DFT results

compound	space group	case	functional	remark	result	experiment
Ba2TaNO3	Cmcm	-	WC	-	calculated band gap 0.95 eV	-
PtAg$_3$	Pm$\bar{3}$m, no. 221	+2% axial strain in the [111] direction	AM05	-	volume 16.2 Å³ per atom	-
Al2B4As5P	Cm	-	PBEsol	doubtful: it relaxed to a cell whose proportions differ from the given one's by over 8%	volume 16.0 Å³ per atom	-
Mg2GeO4	Fd-3m	+3.6% uniaxial strain along [001]	r²SCAN	-	energy relative to the unstrained cell 8.565 meV/atom; uniaxial stress, positive in tension 7.914 GPa	-
Ga2Te5	I4/m	-2.4% uniaxial strain along [001]	PET-OMAD-S (machine-learned potential)	-	energy relative to the unstrained cell 3.409 meV/atom; uniaxial stress, positive in tension -1.528 GPa	-
Ca$_2$AgCd	Fm$\bar{3}$m, no. 225	-	HSE12s	-	density of states within about 0.2 eV of the Fermi level 0.810 states/eV per atom; mean Fermi velocity 6.361 10⁵ m/s; shear modulus (Hill average) 15.38 GPa; Young's modulus (Hill average) 39.71 GPa; elastic constant C11 45.46 GPa; elastic constant C12 24.76 GPa	-
SnGeSi	P3m1	-	r²SCAN	-	formation energy 0.12 eV per atom	-
LiSrBi	P63/mmc	-	LDA	-	formation energy -0.92 eV per atom	-
ZnGdPtGe$_2$	I$\bar{4}$m2, no. 119	-	PBEsol	-	density of states within about 0.2 eV of the Fermi level 0.278 states/eV per atom; spin polarisation near the Fermi level -26.14 %; largest spin moment on one atom 6.973 μB	-
arsenic (As)	R$\bar{3}$m, no. 166	-	SevenNet-0+D3(BJ) (machine-learned potential)	-	volume 29.6 Å³ per atom	As (Cmce): volume 22.13 Å³/atom (diffraction)
Au3AlGa2O6	C2/m	-	evGW0@PBEsol	-	calculated smallest direct gap 1.560 eV	-
TaW2Cr	Imm2	-	PBEsol	-	formation energy 0.01 eV per atom	-